Computed values

GGA-PBE run on Pb₂CaCl₆ [I4/mmm, #139] (remark: without LO-TO splitting) finished: highest Γ-point phonon frequency = 243 cm⁻¹
r²SCAN run on GePb₃ [P2/m, #10] (remark: without LO-TO splitting) finished: highest Γ-point phonon frequency = 179 cm⁻¹
GGA-PBEsol run on AlMoN2 [P-3m1] (remark: without LO-TO splitting) finished: highest Γ-point phonon frequency = 721 cm⁻¹
PBEsol+D3(BJ)-ATM run on rutile MgF₂ (remark: without LO-TO splitting) finished: highest Γ-point phonon frequency = 511 cm⁻¹ [observed: highest zone-centre phonon = 515 cm⁻¹ (polarized Raman scattering at room temperature)]
LDA run on RbGeBr₃ [Pm3̄m, #221], external pressure of 2 GPa (remark: without LO-TO splitting) finished: highest Γ-point phonon frequency = 130 cm⁻¹
GGA-PBE run on SrCd₂As₂ [P3̄m1, #164], constrained to the SrCd₂Sb₂ lattice (remark: without LO-TO splitting) finished: highest Γ-point phonon frequency = 122 cm⁻¹
GGA-PBEsol run on SbInSe₂Te, freestanding sheet (remark: without LO-TO splitting) finished: highest Γ-point phonon frequency = 193 cm⁻¹
GGA-PBEsol run on TiS₂ [Pa3̄, #205] (remark: without LO-TO splitting) finished: highest Γ-point phonon frequency = 321 cm⁻¹